Computed values

Within DFT-PBEsol, Au3Se2 (space group P4mm) is found to have a density of 12.05 g/cm³, a mean distance to the nearest neighbour of 2.649 Å, a lattice constant a of 4.052 Å, a lattice constant c of 6.285 Å and a mean distance from the Au site to its first shell of neighbours of 2.849 Å.
Within EAM (force field), Cu5W (space group P6_322, hexagonal) is found to have a volume of 12.5 Å³/atom.
Within r2SCAN+rVV10, rock-salt ZrC (space group Fm-3m) is found to have a volume of 13.0 Å³/atom. Experiment gives it a volume of 12.98 Å³/atom (298 K, diffraction).
Within B3PW91, wurtzite CuCl (space group P63mc) is found to have a theoretical smallest direct gap of 2.104 eV. Measurements on CuCl (F-43m) find a band gap of 3.3 eV (approximate).